Simulation summary

With r2SCAN+rVV10, we obtain for Ba2TaSnO6 [P4/mmm] (at 2.5 GPa) a theoretical band gap of 0.00 eV. Calculations on LaMnF7 [P21] with PBE+U yield a volume of 15.7 Å³/atom. Calculations on hexagonal CaAgGe [P-62m] with PET-OMAD-S (machine-learned potential) yield an energy of formation of -0.47 eV/atom. With r2SCAN, we obtain for orthorhombic YTlOSe [Pmm2] (+0.8% biaxial strain in the (010) plane) a theoretical band gap of 0.84 eV. Calculations on a two-dimensional crystal of GeSnSe4 (+1.6% biaxial strain in its plane) with SevenNet-l3i5+D3(BJ) (machine-learned potential) yield an energy relative to the unstrained cell of 4.706 meV/atom and a mean in-plane stress, positive in tension of 1.120 N/m. With PBEsol, we obtain for rhombohedral Sc2InAl2N5 [R3m] a theoretical band gap of 0.82 eV. Calculations on orthorhombic TaWCN [Pmm2] with PBE yield an energy of formation of -0.57 eV/atom. With LDA, we obtain for trigonal Ga5Al3S8 [P3m1] (on the lattice of Ga5Al3Se8) (remark: doubtful) a mean electron mass of 0.23 m_e. With PBEsol, we obtain for monoclinic TiPtNi2Si4 [Pm] (on the lattice of HfPtNi2Si4) a density of states within about 0.2 eV of the Fermi level of 0.474 states/eV per atom. Calculations on rhombohedral SrGa2TiO6 [R32] with LAK yield a volume of 11.3 Å³/atom. Experiment gives TiN (Fm-3m) a volume of 9.49 Å³/atom (diffraction). Calculations on rock salt TiN [Fm-3m] with SCAN yield a volume of 9.5 Å³/atom. With GFN1-xTB (tight binding), we obtain for monoclinic Mo4Se7S [Cm] (remark: doubtful: it relaxed to a cell whose proportions differ from the given one's by over 8%) a volume of 20.0 Å³/atom.